First-principles data

CsLaZnTe3 (space group Cmcm)
functional: r2SCAN+rVV10
volume: 38.2 A^3/atom
expt.: volume = 37.97 Å³/atom (153 K, diffraction)

NbSn (space group Cmcm)
functional: r2SCAN
net spin moment: 0.00 μ_B/atom

VCoB3 (space group Cmcm)
functional: r2SCAN+rVV10
volume: 7.7 A^3/atom
expt.: volume = 7.95 Å³/atom (diffraction)

HfOsSi (space group P-62m)
functional: r2SCAN
equilibrium crystal shape (ECS) elongation: 1
flatness of the Wulff construction: 1.1
surface energy weighted by Wulff facet area fractions: 2.25 J/m²
E_f of a 5 nm nanoparticle: -0.601 eV/atom
equilibrium crystal shape (ECS) sphericity Ψ: 0.91

ReO3-type AlF3(110)
functional: r2SCAN
surface energy: 1.03 J/m²

Ti2Sn(11-20) (space group P63/mmc)
functional: RPBE
Ead of H using RPBE: -1.07 eV

NaMgSb (space group P4/nmm)
functional: r2SCAN+rVV10
shear elastic modulus: 18 GPa
Young's modulus E: 46 GPa

Cd3BeO4 (space group Pmn21)
functional: HSE06
formation enthalpy: -1.42 eV/atom

Cu2HgSiTe2S2 (space group C2)
functional: HSE06
calculated lowest direct bandgap: 1.01 eV
calculated electronic band gap Eg with SOC included: 0.95 eV

La4Ir (space group I41/amd)
functional: PBEsol
average energy of a set of vacancies: 1.61 eV

Zr2Zn3Al(0001) (space group R-3m)
functional: RPBE
Ead of C using RPBE: 1.63 eV

CsPd5As3 (space group Cmcm), (001) surface, slab: large
functional: r2SCAN
DFT-r2SCAN adsorption energy of atomic hydrogen: -0.23 eV
DFT-r2SCAN adsorption energy of atomic oxygen: 0.64 eV
r2SCAN adsorption energy of H relative to that of O: -0.87 eV

NaGdGeO4 (space group Pnma)
functional: r2SCAN
D_calc: 5.28 g/cc
formation energy with respect to competing phases: -31 meV/atom
atomisation energy per atom: 5.54 eV/atom

orthorhombic YInO3
functional: G0W0 from r2SCAN
calculated G₀W₀ quasiparticle band gap: 4.80 eV
expt.: YInO3 (P63cm): band gap = 3.8 eV (powder, diffuse reflectance edge)

spinel ZnIn2O4, gap: HSE06, wavelength: 589, thickness: 500
functional: r2SCAN with independent particles and HSE06's gap, at 589 nm
refractive index at 589 nm (for photon energies below the direct gap): 2.02
Δn at 589 nm (for hν < direct Eg): 0.000

MgZnO2 (space group Pmc21)
functional: r2SCAN
flatness of the Wulff construction: 1.08
surface energy weighted by Wulff facet area fractions: 1.43 J/m²